DFT results

InSc2N3 (C2/c, no. 15); SevenNet-0 (machine-learned potential); average volume per atom 12.0 A^3/atom
ReRu3 (P63/mmc), +2.25% biaxial strain in the (10-10) plane; PET-OMAD-S (machine-learned potential); average volume per atom 14.0 A^3/atom
SnCuAu2 (F-43m, no. 216), at p = 1.5 GPa; optB86b-vdW; average volume per atom 17.6 A^3/atom
NbZrBa2O6 (P4/mmm, no. 123); PBE; average volume per atom 14.6 A^3/atom
rock-salt PbTe (Fm-3m), at 2 GPa; LDA; average volume per atom 30.9 A^3/atom [expt.: PbTe (Fm-3m) at ambient pressure: volume = 33.73 Å³/atom (diffraction)]
CuCo (Cmmm, no. 65), at p = 6 GPa; MACE-MPA-0 (machine-learned potential); average volume per atom 11.2 A^3/atom
KCdI3 (Pm-3m); CHGNet 0.3.0 (machine-learned potential); average volume per atom 43.2 A^3/atom
NiMnP2S6 (C2, no. 5), (001) plane strained biaxially by +2.4%; rev-vdW-DF2; average volume per atom 19.7 A^3/atom
titanium dioxide(B) (C2/m, no. 12), (001) plane strained biaxially by +1.6%; PET-OMat-S (machine-learned potential); average volume per atom 12.5 A^3/atom [expt.: unstrained TiO2 (P42/mnm): volume = 10.38 Å³/atom (diffraction)]
WRbO3 (Pm-3m, no. 221); PET-MAD-S 1.6 (machine-learned potential); average volume per atom 12.5 A^3/atom
CeGa2 (P6/mmm); SevenNet-0 (machine-learned potential); average volume per atom 22.5 A^3/atom
MnFeNi6 (P4/mmm); PBE; average volume per atom 11.2 A^3/atom